[r²SCAN+rVV10 shifted to the HSE06 gap] 2H-MoS2 (space group P6_3/mmc, no. 194): refractive index at long wavelengths = 3.46, electronic permittivity = 12.0, refractive index at 589 nm = 4.45, birefringence at long wavelengths = 0.795, birefringence at 589 nm = 1.852, onset of direct absorption at 1 per μm = 2.08 eV [observed: refractive index 4.7 (molybdenite, at 589.3 nm), electronic permittivity 6.2 (single crystal, along c, oscillator fit to polarized infrared reflectance), size of the birefringence 1.34 (layered, uniaxial, at 1550 nm, optically negative, spectroscopic ellipsometry)]
[r2SCAN meta-GGA] FeIr4Zn2Ge (space group P4/mmm, no. 123): mean interband ε2 from 800 to 2500 nm = 21
[r2SCAN meta-GGA] HfRhIrSn (space group F-43m, no. 216): permittivity at 633 nm (ε1) = 12, permittivity at 633 nm (ε2) = 11
[r²SCAN+rVV10] TlLaS2 (space group R-3m, no. 166): computed least direct gap with spin-orbit coupling = 2.75 eV
[HSE06 hybrid DFT] Sc4SiTe3 (space group P2/c, no. 13): computed band gap with spin-orbit coupling = 0.00 eV
[r2SCAN meta-GGA] Ca2Mg2Al15 (space group R-3m, no. 166): electrons per atom (filled shells, Al 3p) = 2.3, band centre from the Fermi level (filled shells, Al 3p) = -3.85 eV
[r2SCAN meta-GGA] Hf2ZrAuN (space group P4/mmm, no. 123): volume = 17 Å³ per atom
[r2SCAN meta-GGA] SiAt4O12 (space group P-1, no. 2): field gradient Vzz (Si) = -1.24 ×10²¹ V/m², field gradient's asymmetry (Si) = 0.61
[r²SCAN+U+rVV10] KNaCoCl4 (space group P21/m): energy above hull = 41 meV/atom, density = 2.44 g/cm³
[r2SCAN meta-GGA] Li5CmO5 (space group C2/m, no. 12): states at the Fermi level = 0.28 per eV per atom
[r2SCAN meta-GGA] Na4SiO4 (space group P-1, no. 2): elastic constant (C45) = -0.2 GPa, elastic constant (C46) = 4.2 GPa, elastic constant (C56) = -1.1 GPa
[r2SCAN meta-GGA] BaSrNi2P2 (space group P-3m1, no. 164): unscreened plasma energy of free electrons = 4.18 eV, least unscreened plasma energy over polarisations = 0.86 eV, lowest plasmon = 2.71 eV, width of clear window above plasmon = 0.00 eV, plasmonic quality −ε1/ε2 at 633 nm = 0.11, sunlight absorbed by an opaque piece = 49 %
[r2SCAN meta-GGA] CaVSbO6 (space group P-31c, no. 163): field gradient Vzz (Ca) = -0.52 ×10²¹ V/m², field gradient's asymmetry (Ca) = 0.00, quadrupole coupling size (Ca) = 0.514 MHz, highest NQR line (Ca) = 0.110 MHz, field gradient Vzz (V) = 0.75 ×10²¹ V/m², field gradient's asymmetry (V) = 0.00
[r2SCAN meta-GGA] NdCo2Ge2 (space group I4/mmm): shear modulus = 71.8 GPa, Young's modulus = 178 GPa, Poisson ratio = 0.24, density = 8.13 g/cm³, hydrostatic bulk modulus = 114 GPa, universal anisotropy index = 0.23
[r2SCAN meta-GGA] BaPtAu3 (space group P63/mmc): absorption of a small sphere in water (400 to 700 nm) = 17 μm²/μm³, absorption of a small sphere in water (700 to 1350 nm) = 5.7 μm²/μm³
[r2SCAN meta-GGA] VMo7 (space group P4/mmm, no. 123): states at the Fermi level = 0.48 per eV per atom